DFT results

Hf1 S6 Ti1 Zr1 (Cm), two-dimensional crystal, 1 layer by r2SCAN+rVV10 → conduction band minimum below the vacuum level 5.6 eV
Li$_3$NbO$_4$ (Pmn2$_1$, orthorhombic) by HSE06 (remark: doubtful) → direction-averaged hole mass m$_h$ (harmonic mean) 3.124 m₀
perovskite CaSnO$_3$ by DD-r2SCANH → calculated largest gap near E$_F$ 5.447 eV, calculated gap between the highest occupied and lowest unoccupied levels 5.447 eV; vs measured: band gap = 4.4 eV (powder, diffuse reflectance)
Sc$_4$Si$_3$ (I$\bar{4}$3d, cubic), Ge$_{\mathrm{Si}}$ defect, site fraction 1/12 by SevenNet-l3i5 (machine-learned potential) → substitution energy E$_{sub}$ -0.3 eV
ordered ReSe₀.₅Te₁.₅ (P-1, No. 2), neutral selenium vacancy, 36-atom cell by DD-RSH-CAM → calculated largest gap near E$_F$ 0.449 eV, calculated gap between the highest occupied and lowest unoccupied levels 0.449 eV
LaYAsSb (R3m, rhombohedral), neutral As$_{\mathrm{Sb}}$ defect, 28-atom host supercell by HSE06 → density of states N(E) averaged over approximately E$_F$ ± 0.4 eV 0.085 states/eV per atom
VW (Cmmm, orthorhombic), (100) face, t$_{film}$ = 7.7 Å by WC (remark: doubtful: it includes the strain energy of another functional's geometry) → specific surface energy 3.9 J/m²
MnAl$_2$Ge (Cmcm, orthorhombic), (001) face, t$_{film}$ = 7.9 Å by HSE12 → calculated energy band gap 0.0 eV
Pd$_2$Au$_8$Ag, slab cut parallel to the (110) plane, slab thickness of about 8 Å, indexed in the ordered cell, Au atoms nearest the surface replaced with Cu by r2SCAN → workfunction 4.8 eV
SrIr$_5$Zn$_7$ (C2, monoclinic), Mg$_{\mathrm{Zn}}$ defect (next to 4 Ir and 6 Zn), site fraction 1/14 by r2SCAN → density of states N(E) averaged over approximately E$_F$ ± 0.4 eV 0.528 states/eV per atom
Nb$_8$Ru (I4/mmm, tetragonal), (101) face, t$_{film}$ = 6.1 Å by r2SCAN+SOC → density of states N(E) averaged over approximately E$_F$ ± 0.2 eV 1.070 states/eV per atom
V4MnAl (P4/mmm), (110) surface, 4.2 Å film by PBEsol+DMFT → calculated energy band gap 0.0 eV
NiBiTe (Pmn21), (100) surface, 11.9 Å film by MS-B86bl → workfunction 4.4 eV
Ba$_2$CaLaTe$_4$ (P2/m, monoclinic) by PET-OMAD-S (machine-learned potential) → incompressibility 38 GPa
Zr6RhBi2 (P-62m), Ag substituting for Bi, 1 in 6 by HSE06 → density of states N(E) averaged over approximately E$_F$ ± 0.4 eV 0.652 states/eV per atom
K$_4$InBr$_2$Cl$_3$ (C2/m, monoclinic) by HSE12s (remark: doubtful: it includes the strain energy of another functional's geometry) → energy of mixing ΔE$_{mix}$ (reference states: K$_4$InBr$_5$ and K$_4$InCl$_5$, both in space group I4/m) 5.938 meV atom⁻¹